DFT results

A (10$\bar{2}$)-oriented surface of LaP$_2$ (lanthanum diphosphide) (P2$_1$/c) was studied in r2SCAN+rVV10, where its E$_{surf}$ equals 0.8 J m-2.
Within r²SCAN, SrLuPd$_2$ intermetallic (Fm$\bar{3}$m) is found to have a density ρ of 8.90 g/cm^3, a formation energy ΔE$_{cp}$ relative to the most competing phases of 160 meV atom⁻¹, an E$_{coh}$ of 4.21 eV atom⁻¹ and an electronic density of states at the Fermi level N(E$_F$) of 0.47 per eV per atom.
the scandium gallium aluminum oxide ScGa$_7$Al$_2$O$_{15}$ (R$\bar{3}$) was studied in r²SCAN, where its mean atomic volume equals 10 Å3/atom.
the cerium nickel silicide CeNiSi (I4$_1$md) was studied in r²SCAN, where its net magnetization equals 0.2 Bohr magnetons per atom.
Within Quantum ESPRESSO (PBE, equivalent core), the dimer-reconstructed surface with H$_2$N–Si–NH–Si(NH)–F units at an applied strain of +0.5% is found to have a left-atom Si 2p BE shift of 1.37 eV and a right-atom Si 2p core level shift of 2.00 eV.
Within r2SCAN+rVV10, Heusler Ru$_2$TiSn (Fm$\bar{3}$m) is found to have a density ρ of 10.11 g/cm^3, a formation energy ΔE$_{cp}$ relative to the most competing phases of -145 meV atom⁻¹ and an E$_{coh}$ of 6.11 eV atom⁻¹.
Within r2SCAN+D4, HgTe (P3221) is found to have a mean atomic volume of 31 Å3/atom. Measurements on HgTe (F-43m) find a volume of 34.01 Å³/atom (diffraction).
Within r2SCAN+rVV10, ZnB4O7 (Cmcm) is found to have a self-trapping energy of the hole polaron of 0.42 eV and a self-trapped hole (STH) level above E$_v$ of 1.62 eV.
the strontium erbium rhodium oxide Sr$_3$ErRhO$_6$ (R$\bar{3}$c) was studied in r²SCAN (remark: 4f levels left out), where its calculated minimum direct band gap equals 2.71 eV.
Within r²SCAN, a (11$\bar{2}$2)-oriented surface of Er$_5$Pt$_3$ intermetallic (P6$_3$/mcm) is found to have a workfunction of 3.3 eV.
Within DD-RSH-CAM with spin-orbit coupling, the zinc sulfide Zn$_4$S$_3$ (P$\bar{4}$3m) is found to have a calculated DD-RSH-CAM direct–fundamental gap difference E$_g$,dir − E$_g$ of 0.00 eV.
Within r²SCAN, Lu$_3$Zr$_4$Pd$_8$ intermetallic (I4/mmm) is found to have a mean atomic volume of 19 Å3/atom.